At the r2SCAN level, orthorhombic LaMnSi₂ (space group Cmcm) shows a mean atomic volume of 19.6 Å³/atom. In the lab, LaMnSi2 (Cmcm) shows a volume of 18.86 Å³/atom (293 K, diffraction).